Calculated properties

compound & symmetry & case & method & remark & atomic volume [A^3/atom] & measured \\
\hline
Cl & C2/m & - & rev-vdW-DF2 & - & 27.0 & Cl (Cmce): volume = 28.35 Å³/atom (100 K, diffraction) \\
Pb3Se4 & C2/m & - & r²SCAN & - & 30.4 & - \\
MgGaF$_{5}$ & No. 15 & (100) plane strained biaxially by -3.6% & GGA-PBEsol & - & 11.1 & - \\
In$_{2}$Ga$_{3}$P$_{4}$As & No. 8 & - & HSE & - & 22.8 & - \\
MnFeGe & No. 59 & under 8 GPa pressure & MACE-MPA-0 (machine-learned potential) & - & 12.6 & - \\
La$_{4}$Pd$_{5}$In & No. 123 & - & HSE & - & 23.4 & - \\
wolframite-type ScTaO4 & P2/c & - & MACE-MPA-0+D3(BJ) (machine-learned potential) & - & 11.8 & - \\
CdHg$_{4}$Se$_{3}$STe & No. 20 & (010) plane strained biaxially by +1% & HSE & - & 29.9 & - \\
Zn$_{2}$Gd & No. 227 & uniaxial strain ∥ [110]: +2% & GGA-PBEsol & - & 18.7 & - \\
CF$_{5}$NS$_{2}$ & No. 2 & under 1.5 GPa pressure & rev-vdW-DF2 & - & 13.5 & CF5NS2 (P-1) at ambient pressure: volume = 15.72 Å³/atom (diffraction) \\
Al$_{3}$GaNPAs$_{2}$ & No. 8 & - & r²SCAN & - & 18.5 & - \\
RuPtAl$_{2}$ & No. 123 & - & r²SCAN & - & 13.6 & - \\
Mn$_{3}$PtPdNi$_{7}$ & No. 47 & under 1.5 GPa pressure & GGA-PBEsol & - & 11.6 & - \\
BF2 & P21/c & at 0.5 GPa & PET-OMat-S+D3(BJ) (machine-learned potential) & - & 13.5 & BF2 (P21/c) at ambient pressure: volume = 14.07 Å³/atom (diffraction) \\
ordered ZnS$_{0.2}$Te$_{0.8}$ & No. 82 & - & r²SCAN & - & 26.5 & - \\
Ga$_{2}$B$_{3}$N$_{3}$P$_{2}$ & No. 119 & under 3 GPa pressure & r²SCAN & doubtful: it relaxed to a cell whose proportions differ from the given one's by over 8% & 10.1 & - \\
SeBr$_{3}$ & No. 8 & under 3 GPa pressure & HSE06+D3 & - & 27.4 & - \\
In$_{2}$Al$_{2}$PSb$_{3}$ & No. 160 & - & GGA-PBEsol & - & 29.5 & - \\
Sr$_{2}$Pd$_{4}$ZnPb$_{3}$ & No. 115 & - & HSE & - & 24.0 & - \\
EuIr$_{2}$SiGe & No. 129 & - & PBE+U & - & 18.4 & - \\
Cs$_{3}$SbO$_{4}$ & No. 44 & - & MACE-MPA-0+D3(BJ) (machine-learned potential) & - & 26.7 & - \\
CuAg$_{3}$Hg$_{2}$Si$_{2}$S$_{8}$ & No. 1 & under 0.5 GPa pressure & PET-MAD-S 1.6 (machine-learned potential) & - & 21.4 & - \\
Cu3In & Fm-3m & - & HISS & - & 14.2 & - \\
BaLaAlO$_{4}$ & No. 74 & - & GGA-PBEsol & - & 15.6 & - \\
RbVBr6 & F-43m & - & r²SCAN & - & 35.0 & - \\
vanadium diselenide & No. 164 & FM state & rev-vdW-DF2 & - & 19.6 & - \\
NiMnSb$_{2}$O$_{8}$ & No. 65 & - & PET-OMat-S (machine-learned potential) & - & 11.1 & - \\
Au3AgIn3Bi2 & C2221 & - & GGA-PBEsol & - & 24.5 & - \\
NiCo$_{3}$Ge$_{3}$Si & No. 146 & - & HSE & - & 11.6 & - \\
cadmium cyanamide & No. 166 & - & PET-OMat-S (machine-learned potential) & - & 13.7 & volume = 13.10 Å³/atom (diffraction) \\
MgBe$_{3}$Se$_{4}$ & No. 215 & - & mBEEF & - & 19.2 & - \\
MoVS3Se & Pm & - & r²SCAN+rVV10 & - & 18.1 & - \\